At the vdW-DF level, hexagonal WPF in P-6m2 shows a DOS near EF (about ±0.2 eV) of 1.007 states/eV per atom. According to GGA-PBEsol, a freestanding sheet of SnPt2Te6 has a computed energy gap of 0.30 eV. According to GGA-PBE, a freestanding sheet of Ge2MoCrS6 (remark: not the ground state) has a magnetic moment per atom of 0.55 μ_B/atom. At the r²SCAN level, trigonal LaLuAl2O6 in P-3m1 (at 9 GPa) shows a (V − V0)/V0 of -4.612 %. At the GGA-PBE level, orthorhombic W2MoO9 in Cmmm shows a computed energy gap of 0.25 eV. At the HSE06@PBE level, Zn2HfSiO6 in R3 shows a computed energy gap of 5.09 eV. At the GGA-PBEsol level, hexagonal cupric selenide (under uniaxial strain of +1.6% in the [0001] direction) shows a DOS near EF (about ±0.4 eV) of 0.325 states/eV per atom, a ΔE vs. the undeformed cell of 1.899 meV atom⁻¹ and a uniaxial stress σ (positive in tension) of 2.005 GPa. According to r²SCAN, In4GaAlN6 in Cm has a computed smallest valence-to-conduction band gap at the same k-point of 0.760 eV. According to PBE0@PBE, monoclinic ordered WS1.75Se0.25 in Pm has a computed energy gap of 1.98 eV. According to GGA-PBEsol, monoclinic LaCuSTe in P2_1/c ((010) plane strained biaxially by -0.75%) has an electron effective mass of 0.25 m_e. At the GGA-PBEsol level, orthorhombic ScMg2TaO6 in Pmm2 shows a ΔHf of -2.75 eV per atom. According to r²SCAN, CaAg2GeO4 in I-42m has an electron effective mass of 0.30 m_e. According to PET-OMat-S (machine-learned potential), monoclinic Sn2HfGeN4 in Cm has a bulk elastic modulus of 83 GPa. According to GGA-PBE, orthorhombic Tl5RbCl5Br in Pmmm ((001) plane strained biaxially by -0.8%) (remark: doubtful) has an electron effective mass of 0.38 m_e. According to rev-vdW-DF2, HfPtSe4 in P21/m (remark: doubtful) has an electron effective mass of 0.78 m_e. At the PET-OMat-S (machine-learned potential) level, tetragonal ordered AlP0.5Sb0.5 in P-4m2 shows a volume per atom of 25.2 Å^3/atom. According to GGA-PBEsol, hexagonal ZrZnP in P-62m (under uniaxial strain of -1.2% in the [0001] direction) has a computed energy gap of 0.00 eV. At the LDA level, simple cubic elemental antimony shows a DOS near EF (about ±0.2 eV) of 0.470 states/eV per atom and an avg. Fermi velocity vF of 16.09 10⁵ m/s. According to GGA-PBEsol, monoclinic ordered Ta0.25Nb0.75P in C2 ((001) plane strained biaxially by +3%) has a lattice parameter along the a axis of 4.834 angstrom, a unit-cell parameter b of 11.62 angstrom, a lattice constant c of 4.636 angstrom, a density of 7.443 g/cm³, an average nearest-neighbor distance of 2.513 angstrom and a minimum first-shell coordination distance d_min of Nb of 2.513 angstrom. According to LDA, Co4InTl in P-6m2 has a DOS near EF (about ±0.2 eV) of 1.817 states/eV per atom, a spin polarization near the Fermi level of -66.55 % and a largest atomic spin magnetic moment of 1.296 μ_B. According to PET-OMAD-S (machine-learned potential), trigonal In6Sb5N in P31m ((0001) plane strained biaxially by -1.2%) has a ΔE vs. the undeformed cell of 2.574 meV atom⁻¹ and a mean in-plane stress (negative in compression) of -1.166 GPa. According to PBEsol+D3(BJ), monoclinic ordered Ga0.25Al0.75As in Pm (strained +1.5% in shear between [001] and [100]) has a hole conductivity effective mass (directional harmonic mean) of 0.203 m_e. According to MACE-MPA-0 (machine-learned potential), Sr2MgB2O6 in C2/m has a volume per atom of 11.8 Å^3/atom. When Sr2MgB2O6 (C2/m) is measured, the volume is 11.35 Å³/atom (113 K, diffraction). At the r²SCAN level, tetragonal SrAl2PbO6 in P4/mmm shows a volume per atom of 10.7 Å^3/atom. At the revPBE+D3(BJ) level, zincblende gallium bismide (remark: without LO-TO splitting) shows a highest Γ-point phonon frequency of 187 cm-1. According to WC, rhombohedral SnHfGe2 in R3m (remark: doubtful) has a DOS near EF (about ±0.2 eV) of 0.170 states/eV per atom. At the LDA level, tetragonal Sr2TiSnO6 in I4/m (under uniaxial strain of +0.75% in the [001] direction) shows an electron effective mass of 0.57 m_e. According to SevenNet-l3i5 (machine-learned potential), trigonal ordered Sc0.5Ga0.5N in P3m1 (strained +1.8% in shear between [11-20] and [0001]) has a ΔE vs. the undeformed cell of 0.623 meV atom⁻¹ and a shear stress component of 0.840 GPa. At the LAK level, monoclinic SrPSe3 in P2_1/c (+1.5% biaxial strain parallel to (001), zero out-of-plane strain) shows a computed energy gap of 2.73 eV. According to GGA-PBEsol, monoclinic Sn3Si2C3 in Pm (at the lattice parameters of Ge3Si2C3) has a DOS near EF (about ±0.2 eV) of 0.087 states/eV per atom. According to r²SCAN, O3-type potassium chromite (remark: not the ground state) has a wavenumber of the lowest-lying optical phonon at the Brillouin zone centre (negative if imaginary) of 140.0 cm-1. According to PET-OMat-S (machine-learned potential), Eu2CrMnBi4 in Imm2 has a volume per atom of 29.0 Å^3/atom.